Calculated properties

Within PET-OMAD-S (machine-learned potential), IrPt2PdSi4 [Pm] (-0.5% uniaxial strain along [010]) is found to have a mean atomic volume of 15 A^3/atom.
Cd₂HgZnS₄ (cadmium mercury zinc sulfide) [P3m1] (uniaxial strain ∥ [112̄0]: -3%) was studied in DFT-PBEsol, where its average Poisson strain equals 1.024 %.
Within DFT (LDA), TaSi5C6 [P3m1] (-2.4% biaxial strain in the (11-20) plane) is found to have a near-Fermi-level density of states (DOS, window half-width ≈ 0.4 eV) of 0.181 states/eV per atom.
Si₂CGe [Pmm2] was studied in DFT-PBE, where its mean atomic volume equals 16 A^3/atom.
SrTiO₃ (strontium titanium oxide) [R3m] (constrained to the BaTiO₃ lattice) was studied in DFT-PBE, where its static εr equals 49. In the lab, unstrained SrTiO3 (Pm-3m) shows a static permittivity of 300 (microwave).
Within DFT (r2SCAN), Si₄CSn₃ [Pm] (uniaxial strain ∥ [100]: +1.6%) is found to have a near-Fermi-level density of states (DOS, window half-width ≈ 0.2 eV) of 0.196 states/eV per atom, a strain energy of 1.767 meV per atom and a uniaxial stress σ (positive in tension) of 1.578 GPa.
InAl3As3Sb [Ima2] was studied in HSE06+D3(BJ), where its calculated Eg equals 1.4 eV.
Within DFT-PBEsol, CoZnO3 [R-3] (-1% uniaxial strain along [0001]) is found to have a largest single-site spin moment (m_max) of 0.656 Bohr magnetons, a strain energy of 0.680 meV per atom and a uniaxial stress σ (positive in tension) of -1.731 GPa.
ZnS [P63/mmc] was studied in rev-vdW-DF2, where its calculated Eg^dir equals 1.392 eV. As measured, ZnS (sphalerite, F-43m) has a band gap of 3.8 eV (p-type).
GeBi3SbTe7 [P3m1] was studied in rev-vdW-DF2, where its heat of formation equals -0.2 eV per atom.
Within DFT-PBEsol, ScNbO₄ (scandium niobium oxide) [P4̄m2] (under 12 GPa) is found to have a unit-cell edge length a of 3.432 Å, a c-axis length of 5.009 Å, a volumetric mass density of 5.681 g/cm3, a mean distance to the closest neighbouring atom of 1.993 Å and an average nearest-neighbor distance at the 8-coordinate Sc site of 2.168 Å.
Within AM05, LuPb₂SbO₆ [P4/mmm] (remark: doubtful: the gap is so narrow that the bands may be inverted) is found to have an electron band mass of 0.39 m0.
A 2D form of SbVTe₄ (uniaxially strained in-plane by -1.5%, normal to a shortest lattice vector) was studied in DFT-PBE, where its in-plane transverse strain equals 0.557 %.
Within revPBE, SnSiC₂ [P6₃mc] (under +1.5% shear between [11̄00] and [0001]) is found to have a directional harmonic mean hole mass ⟨1/mh*⟩⁻¹ of 0.520 m0.
intermetallic CoAg₃ [Pmm2] was studied in PET-OMat-S (machine-learned potential), where its isotropic shear modulus μ (Hill approximation) equals 32.94 GPa, its isotropic Young's modulus in the Voigt–Reuss–Hill (VRH) scheme equals 89.10 GPa, its νH equals 0.352, its polycrystalline longitudinal sound velocity equals 3.846 km/s, its vt (polycrystal) equals 1.836 km/s and its Debye temperature (elastic) equals 242.7 K.
Within DFT (r2SCAN), a 2D form of NaNbCl₆ (sodium niobium chloride) is found to have an ionisation energy of 8.0 eV.
Within DFT (r2SCAN), CdZnO₂ (cadmium zinc oxide) [P4/mmm] is found to have a near-Fermi-level density of states (DOS, window half-width ≈ 0.2 eV) of 0.059 states/eV per atom.
SiGe [P3m1] (at 2 GPa) was studied in MACE-MPA-0 (machine-learned potential) (remark: without LO-TO splitting), where its maximum zone-center phonon frequency (no LO-TO splitting) equals 416 cm-1. As measured, Si0.5Ge0.5 (diamond-type random alloy, Fd-3m) has a highest zone-centre phonon of 490 cm⁻¹ (film, 300 K, Raman scattering).
Sb₃Ga₃P₂As₄ [Cm] was studied in PET-OMat-S (machine-learned potential), where its lowest optical-branch frequency at the BZ center (negative for an imaginary mode) equals 44.88 cm-1.
Within SCAN, SrHfSi₃O₉ [P6̄c2] is found to have a directional harmonic mean hole mass ⟨1/mh*⟩⁻¹ of 2.817 m0.
intermetallic CuAl₅ [P3̄m1] (uniaxial strain ∥ [0001]: -4.5%) was studied in DFT-PBEsol, where its mean atomic volume equals 15 A^3/atom.
Within PET-OMat-S (machine-learned potential), Sn₈Ge₇C [F4̄3m] is found to have an isotropic shear modulus μ (Hill approximation) of 26.92 GPa, an isotropic Young's modulus in the Voigt–Reuss–Hill (VRH) scheme of 68.37 GPa, a c11 of 73.51 GPa, a c12 of 37.48 GPa and a c44 of 35.25 GPa.
Within MACE-MPA-0 (machine-learned potential), GeHfO₄ [Cmmm] (remark: without LO-TO splitting) is found to have a maximum zone-center phonon frequency (no LO-TO splitting) of 763 cm-1.
Within DFT (LDA), VNb₂MoSi₈ (vanadium niobium molybdenum silicide) [P4/mmm] is found to have a volumetric mass density of 5.721 g/cm3, a mean distance to the closest neighbouring atom of 2.578 Å, a unit-cell edge length a of 3.188 Å, a c-axis length of 15.92 Å and an average nearest-neighbor distance at the 10-coordinate Nb site of 2.660 Å.